Simulation summary

We ran GGA-PBEsol on C2 Ge1 In1 Ti4 [P-6m2] and found that its ρ(300 K) is 19 μΩ-cm. When Al1 Pt1 Sr2 [R3m] is calculated with HSE (remark: without LO-TO splitting), the highest Γ-point phonon frequency is 289 cm^-1. When Ca1 Hf1 Ir2 Nb1 [I-4m2] is calculated with LDA (VWN), the DOS within ~0.2 eV of EF is 0.573 states/eV per atom. We ran HSE on ordered In0.75Al0.25P [I-42m] (using the In3AlAs4 cell parameters) and found that its computed electronic band gap is 1.3 eV. Measurements on In0.75Al0.25P (alloy, P63mc) find a band gap of 2.05 eV (nanostructure, 300 K, cathodoluminescence). When B20 RuGe ((111) plane strained biaxially by +2.25%) is calculated with HSE, the computed direct band gap is 0.678 eV, the E_strained − E_unstrained is 18.60 meV per atom and the ⟨σ∥⟩ (tension positive) is 9.063 GPa. In the lab, unstrained RuGe (B20 cubic, P213) shows a band gap of 0.15 eV (ceramic, electrical resistivity). We ran SevenNet-l3i5 (machine-learned potential) on Be1 Ge2 Sb4 Zn1 [I-4] and found that its volume is 27 Å³/atom. We ran GGA-PBEsol on In1 Nb1 Ni2 [Fm-3m] and found that its C44 is 87.49 GPa, its direction-averaged Drude plasma frequency is 3.663 eV, its bulk resistivity × MFP, directional mean is 13.50 10⁻¹⁶ Ω m², its polycrystalline Poisson's ratio ν (Hill average) is 0.367, its longitudinal acoustic velocity (polycrystalline average) is 5.231 km s⁻¹ and its polycrystalline transverse sound velocity is 2.399 km s⁻¹. We ran TASK on B2 Ga1 N1 P2 [P3m1] and found that its electron effective mass m* is 0.23 m₀. When BaCoAsO6 [P312] (on the lattice of BaRhAsO6) is calculated with HSE, the net magnetic moment μ is 0.2 μB per atom. When Hf1 In2 O6 Zn1 [R3] is calculated with r2SCAN+D3(BJ), the computed electronic band gap is 2.7 eV. When Cu3 Rb1 S2 [C2/m] is calculated with GGA-PBEsol, the volume is 18 Å³/atom. When Cl4 In2 K1 Tl1 [P2/m] is calculated with GGA-PBEsol, the bulk modulus K is 22 GPa.